Calculated properties

BeAg2SiTe4 (space group No. 121) (temperature: 300) was studied in Boltzmann equation in r2SCAN, where its average κL at 300 K (BTE, r2SCAN) equals 1.92 W/m-K, its smallest principal value of the lattice thermal conductivity tensor at 300 K from the Boltzmann transport equation with r²SCAN equals 1.43 W/m-K, its κL anisotropy (max/min) at 300 K from the r²SCAN phonon BTE equals 1.52, its average phonon linewidth-to-frequency ratio at 300 K from the Boltzmann transport equation with r2SCAN equals 3.21 % and its proportion of κL due to wave-like phonon tunnelling at 300 K (Boltzmann equation, r2SCAN) equals 5.75 %.

Within Boltzmann equation in r2SCAN, CdAg2SiSe3S (space group No. 31) (temperature: 300) is found to have an average κL at 300 K (BTE, r2SCAN) of 0.62 W/m-K, a smallest principal value of the lattice thermal conductivity tensor at 300 K from the Boltzmann transport equation with r²SCAN of 0.53 W/m-K, a κL anisotropy (max/min) at 300 K from the r²SCAN phonon BTE of 1.41, a mean relative phonon linewidth at 300 K (r2SCAN) of 5.7 % and a relative coherence contribution to the lattice thermal conductivity at 300 K (r2SCAN) of 18.2 %.

Within Boltzmann equation in r2SCAN+rVV10, ZnMgS2 (space group No. 33) (temperature: 300) is found to have an average κL at 300 K (BTE, r2SCAN) of 12.76 W/m-K, a smallest principal value of the lattice thermal conductivity tensor at 300 K from the Boltzmann transport equation with r²SCAN of 12.01 W/m-K, a κL anisotropy (max/min) at 300 K from the r²SCAN phonon BTE of 1.14, an average phonon linewidth-to-frequency ratio at 300 K from the Boltzmann transport equation with r2SCAN of 1.10 % and a proportion of κL due to wave-like phonon tunnelling at 300 K (Boltzmann equation, r2SCAN) of 1.39 %.

Within Boltzmann equation in r2SCAN, Mg4ZnSe5 (space group Cmc21) (temperature: 300) is found to have an average κL at 300 K (BTE, r2SCAN) of 12.03 W/m-K, a lattice thermal conductivity along the least conductive direction at 300 K (r2SCAN) of 10.22 W/m-K, a κL anisotropy (max/min) at 300 K from the r²SCAN phonon BTE of 1.36, an average phonon linewidth-to-frequency ratio at 300 K from the Boltzmann transport equation with r2SCAN of 0.83 % and a proportion of κL due to wave-like phonon tunnelling at 300 K (Boltzmann equation, r2SCAN) of 1.93 %.

Bi4Te3S3 (space group Cm) (temperature: 300) was studied in Boltzmann equation in r2SCAN+rVV10, where its average κL at 300 K (BTE, r2SCAN) equals 1.45 W/m-K, its κ_lat along the lowest-conductivity axis (T = 300 K, r2SCAN+rVV10) equals 0.409 W/m-K, its κL anisotropy (max/min) at 300 K from the r²SCAN phonon BTE equals 5.17, its mean relative phonon linewidth at 300 K (dispersion-corrected r2SCAN) equals 4.1 % and its proportion of κL due to wave-like phonon tunnelling at 300 K (Boltzmann equation, r2SCAN) equals 11.62 %.

CaSc2Te4 (space group C2/m) (temperature: 300) was studied in Boltzmann equation in r2SCAN, where its average κL at 300 K (BTE, r2SCAN) equals 3.00 W/m-K, its lattice thermal conductivity along the least conductive direction at 300 K (r2SCAN) equals 1.97 W/m-K, its κL anisotropy (max/min) at 300 K from the r²SCAN phonon BTE equals 2.07, its average phonon linewidth-to-frequency ratio at 300 K from the Boltzmann transport equation with r2SCAN equals 2.05 % and its proportion of κL due to wave-like phonon tunnelling at 300 K (Boltzmann equation, r2SCAN) equals 3.57 %.

Within Boltzmann equation in r2SCAN, In3CuP2S2 (space group No. 42) (temperature: 300) is found to have an average κL at 300 K (BTE, r2SCAN) of 8.95 W/m-K, a smallest principal value of the lattice thermal conductivity tensor at 300 K from the Boltzmann transport equation with r²SCAN of 8.16 W/m-K, a κL anisotropy (max/min) at 300 K from the r²SCAN phonon BTE of 1.21, an average phonon linewidth-to-frequency ratio at 300 K from the Boltzmann transport equation with r2SCAN of 1.68 % and a proportion of κL due to wave-like phonon tunnelling at 300 K (Boltzmann equation, r2SCAN) of 1.16 %.

Si2Se (space group No. 64) (temperature: 300, grain: 20) was studied in Boltzmann equation in r2SCAN (remark: without scattering by electrons), where its average κL at 300 K (BTE, r2SCAN) equals 11.03 W/m-K, its smallest principal value of the lattice thermal conductivity tensor at 300 K from the Boltzmann transport equation with r²SCAN equals 7.82 W/m-K, its κL anisotropy (max/min) at 300 K from the r²SCAN phonon BTE equals 2.19 and its isotropically averaged lattice contribution to the thermal conductivity for a crystallite size of 20 nm at 300 K (DFT, r2SCAN) equals 3.95 W/m-K.

double perovskite barium zinc tungstate (temperature: 300) was studied in Boltzmann equation in r2SCAN, where its average κL at 300 K (BTE, r2SCAN) equals 4.70 W/m-K, its lattice thermal conductivity along the least conductive direction at 300 K (r2SCAN) equals 4.70 W/m-K, its κL anisotropy (max/min) at 300 K from the r²SCAN phonon BTE equals 1.00, its average phonon linewidth-to-frequency ratio at 300 K from the Boltzmann transport equation with r2SCAN equals 2.20 % and its proportion of κL due to wave-like phonon tunnelling at 300 K (Boltzmann equation, r2SCAN) equals 6.67 %.

Al2ZnGeN4 (space group No. 31) (temperature: 300) was studied in Boltzmann equation in r2SCAN, where its average κL at 300 K (BTE, r2SCAN) equals 70.69 W/m-K, its smallest principal value of the lattice thermal conductivity tensor at 300 K from the Boltzmann transport equation with r²SCAN equals 62.17 W/m-K, its κL anisotropy (max/min) at 300 K from the r²SCAN phonon BTE equals 1.21, its average phonon linewidth-to-frequency ratio at 300 K from the Boltzmann transport equation with r2SCAN equals 0.44 % and its proportion of κL due to wave-like phonon tunnelling at 300 K (Boltzmann equation, r2SCAN) equals 0.22 %.

Na2Si2O5 (space group Pbcn) (temperature: 300) was studied in Boltzmann equation in r2SCAN, where its average κL at 300 K (BTE, r2SCAN) equals 2.71 W/m-K, its lattice thermal conductivity along the least conductive direction at 300 K (r2SCAN) equals 2.52 W/m-K, its ratio of the largest to the smallest principal lattice thermal conductivity at 300 K calculated with r2SCAN equals 1.19, its mean relative phonon linewidth at 300 K (r2SCAN) equals 4.3 % and its proportion of κL due to wave-like phonon tunnelling at 300 K (Boltzmann equation, r2SCAN) equals 24.10 %.

SnZn2S4 (space group No. 82) (temperature: 300) was studied in Boltzmann equation in r2SCAN, where its average κL at 300 K (BTE, r2SCAN) equals 9.65 W/m-K, its lattice thermal conductivity along the least conductive direction at 300 K (r2SCAN) equals 9.60 W/m-K, its κL anisotropy (max/min) at 300 K from the r²SCAN phonon BTE equals 1.02, its average phonon linewidth-to-frequency ratio at 300 K from the Boltzmann transport equation with r2SCAN equals 1.07 % and its proportion of κL due to wave-like phonon tunnelling at 300 K (Boltzmann equation, r2SCAN) equals 0.70 %.

Within Boltzmann equation in r2SCAN, In8SbAs7 (space group No. 216) (temperature: 300, grain: 2) (remark: without scattering by electrons) is found to have an average κL at 300 K (BTE, r2SCAN) of 16.34 W/m-K, a smallest principal value of the lattice thermal conductivity tensor at 300 K from the Boltzmann transport equation with r²SCAN of 16.34 W/m-K and a κL anisotropy (max/min) at 300 K from the r²SCAN phonon BTE of 1.00.

Within Boltzmann equation in r2SCAN+rVV10, Cu2InAlSe4 (space group I-4) (temperature: 300, grain: 20) is found to have an average κL at 300 K (BTE, r2SCAN) of 5.40 W/m-K, a smallest principal value of the lattice thermal conductivity tensor at 300 K from the Boltzmann transport equation with r²SCAN of 5.38 W/m-K, a κL anisotropy (max/min) at 300 K from the r²SCAN phonon BTE of 1.01, an average phonon linewidth-to-frequency ratio at 300 K from the Boltzmann transport equation with r2SCAN of 2.11 %, a proportion of κL due to wave-like phonon tunnelling at 300 K (Boltzmann equation, r2SCAN) of 1.95 % and an average lattice thermal conductivity at 300 K for a grain size of 20 nm (r2SCAN+rVV10) of 1.244 W/m-K.

InGeSe3 (space group No. 148) (temperature: 300) was studied in Boltzmann equation in r2SCAN+rVV10, where its average κL at 300 K (BTE, r2SCAN) equals 3.53 W/m-K, its smallest principal value of the lattice thermal conductivity tensor at 300 K from the Boltzmann transport equation with r²SCAN equals 1.20 W/m-K, its κL anisotropy (max/min) at 300 K from the r²SCAN phonon BTE equals 3.92, its average phonon linewidth-to-frequency ratio at 300 K from the Boltzmann transport equation with r2SCAN equals 1.84 % and its proportion of κL due to wave-like phonon tunnelling at 300 K (Boltzmann equation, r2SCAN) equals 3.29 %.

Within Boltzmann equation in r2SCAN, BaW2O6 (space group Cmcm) (temperature: 300) (remark: without scattering by electrons; metallic, and in good metals electrons carry most of the heat; the lattice part leaves out scattering by electrons, so may be too high) is found to have an average κL at 300 K (BTE, r2SCAN) of 9.92 W/m-K, a lattice thermal conductivity along the least conductive direction at 300 K (r2SCAN) of 6.32 W/m-K and a ratio of the largest to the smallest principal lattice thermal conductivity at 300 K calculated with r2SCAN of 2.59.

MgCd2ZnSe4 (space group I-42m) (temperature: 300) was studied in Boltzmann equation in r2SCAN+rVV10, where its average κL at 300 K (BTE, r2SCAN) equals 5.79 W/m-K, its smallest principal value of the lattice thermal conductivity tensor at 300 K from the Boltzmann transport equation with r²SCAN equals 5.22 W/m-K, its κL anisotropy (max/min) at 300 K from the r²SCAN phonon BTE equals 1.17, its average phonon linewidth-to-frequency ratio at 300 K from the Boltzmann transport equation with r2SCAN equals 1.50 % and its proportion of κL due to wave-like phonon tunnelling at 300 K (Boltzmann equation, r2SCAN) equals 2.00 %.

Cd5Se4S (space group No. 82) (temperature: 300) was studied in Boltzmann equation in r2SCAN, where its average κL at 300 K (BTE, r2SCAN) equals 7.38 W/m-K, its smallest principal value of the lattice thermal conductivity tensor at 300 K from the Boltzmann transport equation with r²SCAN equals 6.29 W/m-K, its κL anisotropy (max/min) at 300 K from the r²SCAN phonon BTE equals 1.26 and its mean relative phonon linewidth at 300 K (r2SCAN) equals 2.6 %.

Within Boltzmann equation in r2SCAN+rVV10, Y2SiTe (space group R-3m) (temperature: 300, grain: 1) (remark: without scattering by electrons; metallic, and in good metals electrons carry most of the heat; the lattice part leaves out scattering by electrons, so may be too high) is found to have an average κL at 300 K (BTE, r2SCAN) of 15.10 W/m-K, a smallest principal value of the lattice thermal conductivity tensor at 300 K from the Boltzmann transport equation with r²SCAN of 14.69 W/m-K, a κL anisotropy (max/min) at 300 K from the r²SCAN phonon BTE of 1.08 and a κl,avg at T = 300 K and grain size d = 1 nm from r²SCAN Boltzmann transport calculations of 0.640 W/m-K.

Within Boltzmann equation in r2SCAN+rVV10, InAgTeSe (space group No. 9) (temperature: 300) is found to have an average κL at 300 K (BTE, r2SCAN) of 0.93 W/m-K, a smallest principal value of the lattice thermal conductivity tensor at 300 K from the Boltzmann transport equation with r²SCAN of 0.87 W/m-K, a κL anisotropy (max/min) at 300 K from the r²SCAN phonon BTE of 1.20, an average phonon linewidth-to-frequency ratio at 300 K from the Boltzmann transport equation with r2SCAN of 6.74 % and a proportion of κL due to wave-like phonon tunnelling at 300 K (Boltzmann equation, r2SCAN) of 10.86 %.

SnHf3O8 (space group No. 3) (temperature: 300, grain: 1) was studied in Boltzmann equation in r2SCAN, where its average κL at 300 K (BTE, r2SCAN) equals 11.42 W/m-K, its smallest principal value of the lattice thermal conductivity tensor at 300 K from the Boltzmann transport equation with r²SCAN equals 8.49 W/m-K, its κL anisotropy (max/min) at 300 K from the r²SCAN phonon BTE equals 1.55, its average phonon linewidth-to-frequency ratio at 300 K from the Boltzmann transport equation with r2SCAN equals 1.28 %, its proportion of κL due to wave-like phonon tunnelling at 300 K (Boltzmann equation, r2SCAN) equals 2.68 % and its κl,avg at T = 300 K and grain size d = 1 nm from r²SCAN Boltzmann transport calculations equals 1.25 W/m-K.

Within Boltzmann equation in r2SCAN+rVV10, HgGa4Sb4Te (space group Cm) (temperature: 300) is found to have an average κL at 300 K (BTE, r2SCAN) of 3.16 W/m-K, a smallest principal value of the lattice thermal conductivity tensor at 300 K from the Boltzmann transport equation with r²SCAN of 2.34 W/m-K, a κL anisotropy (max/min) at 300 K from the r²SCAN phonon BTE of 1.88, an average phonon linewidth-to-frequency ratio at 300 K from the Boltzmann transport equation with r2SCAN of 1.40 % and a proportion of κL due to wave-like phonon tunnelling at 300 K (Boltzmann equation, r2SCAN) of 3.00 %.

In the lab, BiSbTe3 (R-3m) shows a thermal conductivity of 1 W/(m K) (lattice part, p-type). BiSbTe3 (space group P21/m) (temperature: 300) was studied in Boltzmann equation in r2SCAN+rVV10, where its average κL at 300 K (BTE, r2SCAN) equals 1.34 W/m-K, its smallest principal value of the lattice thermal conductivity tensor at 300 K from the Boltzmann transport equation with r²SCAN equals 0.54 W/m-K, its κL anisotropy (max/min) at 300 K from the r²SCAN phonon BTE equals 3.46, its average phonon linewidth-to-frequency ratio at 300 K from the Boltzmann transport equation with r2SCAN equals 2.74 % and its proportion of κL due to wave-like phonon tunnelling at 300 K (Boltzmann equation, r2SCAN) equals 9.41 %.

Measurements on CdTe (F-43m) find a thermal conductivity of 7.5 W/(m K) (300 K). Within Boltzmann equation in r2SCAN+rVV10, zinc blende cadmium telluride (space group No. 216) (temperature: 300) is found to have an average κL at 300 K (BTE, r2SCAN) of 5.58 W/m-K, a smallest principal value of the lattice thermal conductivity tensor at 300 K from the Boltzmann transport equation with r²SCAN of 5.58 W/m-K, a κL anisotropy (max/min) at 300 K from the r²SCAN phonon BTE of 1.00, an average phonon linewidth-to-frequency ratio at 300 K from the Boltzmann transport equation with r2SCAN of 2.70 % and a proportion of κL due to wave-like phonon tunnelling at 300 K (Boltzmann equation, r2SCAN) of 1.59 %.

Sn4TiO10 (space group No. 136) (temperature: 300) was studied in Boltzmann equation in r2SCAN, where its average κL at 300 K (BTE, r2SCAN) equals 20.12 W/m-K, its lattice thermal conductivity along the least conductive direction at 300 K (r2SCAN) equals 19.4 W/m-K, its κL anisotropy (max/min) at 300 K from the r²SCAN phonon BTE equals 1.12, its average phonon linewidth-to-frequency ratio at 300 K from the Boltzmann transport equation with r2SCAN equals 1.16 % and its proportion of κL due to wave-like phonon tunnelling at 300 K (Boltzmann equation, r2SCAN) equals 3.28 %.

Within Boltzmann equation in r2SCAN, Ti4FeMgO10 (space group No. 38) (temperature: 300) (remark: without scattering by spins) is found to have an average κL at 300 K (BTE, r2SCAN) of 6.81 W/m-K, a smallest principal value of the lattice thermal conductivity tensor at 300 K from the Boltzmann transport equation with r²SCAN of 6.06 W/m-K and a κL anisotropy (max/min) at 300 K from the r²SCAN phonon BTE of 1.26.

In3AlP4 (space group I-42m) (temperature: 300) was studied in Boltzmann equation in r2SCAN, where its average κL at 300 K (BTE, r2SCAN) equals 35.03 W/m-K, its smallest principal value of the lattice thermal conductivity tensor at 300 K from the Boltzmann transport equation with r²SCAN equals 33.77 W/m-K, its κL anisotropy (max/min) at 300 K from the r²SCAN phonon BTE equals 1.06, its average phonon linewidth-to-frequency ratio at 300 K from the Boltzmann transport equation with r2SCAN equals 0.56 % and its proportion of κL due to wave-like phonon tunnelling at 300 K (Boltzmann equation, r2SCAN) equals 0.15 %.

Within Boltzmann equation in r2SCAN+rVV10, SnCdCu2Te2Se2 (space group No. 5) (temperature: 300, grain: 20) is found to have an average κL at 300 K (BTE, r2SCAN) of 3.95 W/m-K, a smallest principal value of the lattice thermal conductivity tensor at 300 K from the Boltzmann transport equation with r²SCAN of 3.58 W/m-K, a κL anisotropy (max/min) at 300 K from the r²SCAN phonon BTE of 1.19, an average phonon linewidth-to-frequency ratio at 300 K from the Boltzmann transport equation with r2SCAN of 2.74 %, a proportion of κL due to wave-like phonon tunnelling at 300 K (Boltzmann equation, r2SCAN) of 2.23 % and an average lattice thermal conductivity at 300 K for a grain size of 20 nm (r2SCAN+rVV10) of 1.15 W/m-K.

Within Boltzmann equation in r2SCAN, Sr-gehlenite (Al2Sr2SiO7) (space group No. 35) (temperature: 300) is found to have an average κL at 300 K (BTE, r2SCAN) of 3.92 W/m-K, a smallest principal value of the lattice thermal conductivity tensor at 300 K from the Boltzmann transport equation with r²SCAN of 3.50 W/m-K, a κL anisotropy (max/min) at 300 K from the r²SCAN phonon BTE of 1.18, a mean relative phonon linewidth at 300 K (r2SCAN) of 1.8 % and a proportion of κL due to wave-like phonon tunnelling at 300 K (Boltzmann equation, r2SCAN) of 14.39 %.

AgSc3O (space group No. 74) (temperature: 300) was studied in Boltzmann equation in r2SCAN (remark: without scattering by electrons; metallic, and in good metals electrons carry most of the heat; the lattice part leaves out scattering by electrons, so may be too high), where its average κL at 300 K (BTE, r2SCAN) equals 6.75 W/m-K, its smallest principal value of the lattice thermal conductivity tensor at 300 K from the Boltzmann transport equation with r²SCAN equals 6.33 W/m-K and its κL anisotropy (max/min) at 300 K from the r²SCAN phonon BTE equals 1.18.